compound  symmetry  case  method  remark  result  measured
hexagonal IrCu  P-6m2, hexagonal  -0.75% uniaxial strain along [1-100]  GGA-PBEsol  -  V/N 13.0 A^3/atom  -
tetragonal ordered W0.75Mo0.25O3  P4/mmm, tetragonal  -  RPBE  -  calculated smallest direct gap 0.203 eV  -
tetragonal BaGd2PbO5  P4/mbm, tetragonal  -  PBE+U  -  largest single-site spin moment (m_max) 6.840 Bohr magnetons  -
rhombohedral Fe3GaBi  R-3m, rhombohedral  -0.8% biaxial strain in the (0001) plane  GGA-PBEsol  -  DOS within ~0.2 eV of E_F 0.571 states/eV per atom; electron spin polarization in an energy window around E_F 9.21 %; largest single-site spin moment (m_max) 2.128 Bohr magnetons  -
orthorhombic Ga2S3  Imm2, orthorhombic  at 4 GPa  DFT-LDA  -  lowest optical phonon frequency at Γ (imaginary shown as negative) 82.05 cm-1; ε_∞ (isotropic average) 7.067; n_avg (long-wavelength limit, mean over directions) 2.659  Ga2S3 (γ, F-43m) at ambient pressure: electronic permittivity = 5.8 (298 K, infrared reflectivity)
1T-HfSe2  P-3m1, trigonal  +2.25% shear strain between [11-20] and [0001]  B3PW91  doubtful: the step to a band edge, which was taken from another method's bands, may not hold here  calculated electronic band gap 1.41 eV  unstrained HfSe2 (P-3m1): band gap = 1.24 eV (300 K, transmittance and thermoreflectance)
tetragonal NaTaSO2  P4/mmm, tetragonal  -  DFT-LDA  -  VRH shear modulus G 90.53 GPa; modulus of elasticity (Hill average) 228.8 GPa; second-order elastic constant C11 460.5 GPa; second-order elastic constant C12 71.70 GPa; second-order elastic constant C13 40.04 GPa  -
tetragonal TiNbRu4Al2  P4/mmm, tetragonal  -  WC  -  heat of formation -0.70 eV per atom  -
orthorhombic PtNiSi2  Pmc2_1, orthorhombic  -2.25% biaxial strain in the (001) plane  GGA-PBE  -  V/N 13.4 A^3/atom  -
orthorhombic MnCoNi2  Pmmm, orthorhombic  -1.5% uniaxial strain along [001]  GGA-PBE  -  calculated electronic band gap 0.00 eV  -
SnGe  P63mc  at 6 GPa  r²SCAN  doubtful: it includes the strain energy of another functional's geometry  ΔH relative to the zinc blende (B3) phase 14.89 meV per atom  -
orthorhombic MoAg  Cmmm, orthorhombic  -1% uniaxial strain along [001]  GGA-PBE  -  lowest optical phonon frequency at Γ (imaginary shown as negative) 70.36 cm-1  -
rhombohedral GeS  R3m, rhombohedral  -1.5% biaxial strain in the (0001) plane  AM05  -  strain energy E_s 3.203 meV per atom; mean in-plane normal stress in the tension-positive convention -1.793 GPa  -
rhombohedral ordered MgSe0.5Te0.5  R3m, rhombohedral  -  r²SCAN  doubtful  orientationally averaged effective hole mass (harmonic average) 0.490 m_0  -
wurtzite CdS  P63mc  -  r²SCAN  -  V/N 25.4 A^3/atom  volume = 25.12 Å³/atom (diffraction)
InGa3O6  Cm  +3% biaxial strain in the (010) plane  MACE-MPA-0 (machine-learned potential)  -  strain energy E_s 16.89 meV per atom; mean in-plane normal stress in the tension-positive convention 7.349 GPa  -